| compound | symmetry | system | functional | remark | top optical phonon [cm-1] | experimental value |
|---|---|---|---|---|---|---|
| Pb4SnSe2Te3 | R3m | - | PBEsol | without LO-TO splitting | 139 | - |
| Ni2In3 | P-3m1, #164 | uniaxially strained by +1.6% along [11-20], zero transverse strain | MACE-MPA-0 (machine-learned potential) | without LO-TO splitting | 189 | - |
| SO3 | P2_1/c, #14 | under +3% shear between [001] and [010] | r2SCAN+D3(BJ) | without LO-TO splitting | 1527 | - |
| Sc2AuCu | Fm-3m, #225 | - | vdW-DF-cx | without LO-TO splitting | 238 | - |
| LuCo2Ge2 | I4/mmm, #139 | uniaxially strained by +3% along [001] | MACE-MPA-0 (machine-learned potential) | without LO-TO splitting | 258 | - |
| WCuAl | Imma, #74 | - | EAM (force field) | without LO-TO splitting | 460 | - |
| inverse Heusler Mn2NiGa | F-43m, #216 | - | r2SCAN | without LO-TO splitting | 259 | - |
| Cu4Bi | I4/m | - | HSE12 | without LO-TO splitting | 170 | - |
| MgLaCuP2 | P3m1, #156 | (11-20) biaxial strain, ε = -1.6% | PBEsol | without LO-TO splitting | 390 | - |
| SrCaAu2Ga2 | P-3m1, #164 | - | HSE06 | without LO-TO splitting | 202 | - |
| Zn5S3Te2 | Imm2, #44 | - | r2SCAN | without LO-TO splitting | 331 | - |
| KAgSiF6 | P312, #149 | constrained to the RbAgSiF6 lattice | r2SCAN | without LO-TO splitting | 693 | - |
| HfAlC2 | P4/mmm, #123 | - | HSE06 | without LO-TO splitting | 660 | - |
| In4AlAs4Sb | R3m, #160 | - | PBEsol | without LO-TO splitting | 348 | - |
| SiO2 | I41/amd | - | r2SCAN | without LO-TO splitting | 947 | SiO2 (rutile (stishovite), P42/mnm): highest zone-centre phonon = 967 cm⁻¹ (Raman scattering) |
| InAl3N3As | P3m1, #156 | - | r2SCAN | without LO-TO splitting | 717 | - |
| Ag2CuIn | Pmm2 | - | r2SCAN | doubtful: it relaxed to a cell whose proportions differ from the given one's by over 8%; without LO-TO splitting | 163 | - |
| CBrN | Pmmn, #59 | 6 GPa | LDA | without LO-TO splitting | 2208 | CBrN (Pmmn) at ambient pressure: highest zone-centre phonon = 2190 cm⁻¹ (polycrystal, 78 K, Raman) |
| GeSb2S4 | R-3m, #166 | biaxially strained by -3% in the (0001) plane, cell otherwise fixed | r2SCAN+rVV10 | without LO-TO splitting | 317 | - |
| FrCsAgScCl6 | F-43m | - | PBEsol | without LO-TO splitting | 293 | - |
| HfZrMoCu | F-43m | - | PBEsol | without LO-TO splitting | 198 | - |
| LiCd2GaS4 | I-42m, #121 | - | PBEsol | without LO-TO splitting | 347 | - |
| SrCu2SiSSe3 | P1 | - | PBEsol | without LO-TO splitting | 462 | - |
| HfZrSnS6 | R3, #146 | constrained to the HfTiSnS6 lattice | rVV10 | without LO-TO splitting | 329 | - |